Computed values

formula, symmetry, case, observed, theory, remark, result
ReRuOs, Cmcm, -, -, r2SCAN, -, net magnetic moment 0.0 μB/atom
NaMgPdAgSb2, Pmm2, -, -, r2SCAN+rVV10, -, density 6.31 g/cm³; energy above competing phases 110 meV/atom; cohesive energy 3.06 eV/atom; states at Fermi level 0.41 per eV per atom
wurtzite-stannite Cu2CdGeS4, Pmn21, -, volume = 19.85 Å³/atom (diffraction), r2SCAN, -, volume 20 Å³/atom
CuO, P42/m, "temperature: 300, grain: 50", CuO (C2/c): thermal conductivity = 13.5 W/(m K) (298 K), Boltzmann equation in r2SCAN+U, without scattering by spins, mean lattice thermal conductivity at 300 K by the Boltzmann equation in r2SCAN+U 24.47 W/(m K); lattice thermal conductivity in its worst direction at 300 K by the Boltzmann equation in r2SCAN+U 23.38 W/(m K); ratio of the best direction's lattice thermal conductivity to the worst's at 300 K by the Boltzmann equation in r2SCAN+U 1.07; mean lattice thermal conductivity in r2SCAN+U at 300 K in grains of 50 nm 10.0 W/(m K)
LiCuO(001) surface, I4/mmm, -, -, r2SCAN, -, surface energy 0.6 J/m2
LiAl5, Cmcm, -, -, optB86b-vdW, -, formation energy 0.0 eV/atom
delafossite AgScO2, R-3m, -, "optical gap = 3.8 eV (powder, diffuse reflectance)", HSE06, -, computed band gap 3.5 eV
Cu6HfTaTe7I, R3m, -, -, r2SCAN+rVV10, -, density 6.92 g/cm³; energy above competing phases 36 meV/atom; cohesive energy 4.03 eV/atom
Lu2GaSi, Amm2, spin-orbit: if heavy, -, "the bands' velocities (r2SCAN, with PBEsol's spin-orbit correction)", -, "plasma energy in r2SCAN, with any correction for spin-orbit coupling 3.83 eV"
K3NaMo2O8, P-3m1, -, -, HSE06, -, computed least direct gap 6.06 eV
Cu3AlSi2B12, P42/mmc, -, -, r2SCANh, -, formation energy 0.3 eV/atom
MnNbTe, F-43m, "(100) surface, no spin", -, r2SCAN+rVV10, -, surface energy 2.4 J/m2